Computed values

Within an optimally tuned hybrid with spin-orbit coupling, LuYO3 (space group #156) is found to have a calculated energy gap of 6.51 eV.
Within r2SCANh, Ba3InN (space group #12) (remark: the magnetic order is undecided) is found to have a largest atom-resolved magnetic moment of 0.59 Bohr magnetons, a spontaneous magnetization of 0.00 T and an energetic preference for ferromagnetism over the lowest-lying alternative ordering of -67 meV per magnetic atom.
Within DFT (r2SCAN), a (1 1 0)-oriented Mn4Ir7Ge6 surface (space group #229) is found to have a surface energy γ of 1.69 J/m^2.
The (0001) surface of Ru4AlGe3 (space group R3) was studied in DFT (r2SCAN), where its surface energy γ equals 2.11 J/m^2.
Within DFT (r2SCAN), a (1 0 0)-oriented Ti2GeO6 surface (space group #136) is found to have a surface energy γ of 0.97 J/m^2.
LiMgBO3 (space group P-6) was studied in r2SCAN+U, where its volume equals 9.4 Å^3/atom.
Within r2SCAN, against HSE06's band edges, substitutional Pd on the Ge site in Be2GeSiN4 (space group #82) is found to have a position of the defect's donor level below E_CBM of 3.19 eV, an energy of the defect's acceptor level (E_VBM = 0) of 2.25 eV and a deepest defect energy level (above the VBM or below the CBM, whichever is closer) of 2.25 eV.
Within DFT (r2SCAN), a (1 1 0)-oriented Lu2NiAg surface (space group #123) (NSP calculation) is found to have a surface energy γ of 1.20 J/m^2.
DyZn5 (space group #191) was studied in r2SCAN+rVV10, where its heat of formation equals -0.35 eV per atom.
Within DFT (r2SCAN), LiTmSiO4 (space group Pnma) is found to have a volume of 11.6 Å^3/atom.
Sc16WMo7O48 (space group #69) was studied in r2SCANh, where its heat of formation equals -3.08 eV per atom.
Within RPBE, a (0 0 1)-oriented Ba8Bi4O3 surface (space group #139) (remark: relaxed again to a volume 8% larger than its try's) is found to have a H adsorption energy (RPBE) of -0.35 eV, a DFT-RPBE OH adsorption energy of -0.27 eV and a difference in adsorption energy (H minus OH) calculated with the RPBE functional of -0.08 eV.
MoNCl3 (space group #2) was studied in r2SCAN+D4, where its G equals 7 GPa and its Young's modulus of elasticity equals 17 GPa.
Ag2CdSiS4 (space group #7) was studied in hybrid DFT (HSE06), where its calculated min. direct gap equals 2.66 eV and its calculated energy gap including spin-orbit interaction equals 2.58 eV. In the lab, Ag2CdSiS4 (Pmn21) shows a band gap of 2.56 eV (powder, diffuse reflectance).
Tl2MgSnSe4 (space group #121) was studied in HSE06 with spin-orbit coupling where it matters, averaged at 300 K, over all directions, where its direction-averaged hole mass from HSE06 equals 0.46 m₀.
Within r2SCAN+rVV10, a (0 0 1)-oriented La2Sn2O7 surface (space group #11) is found to have a surface energy γ of 0.91 J/m^2.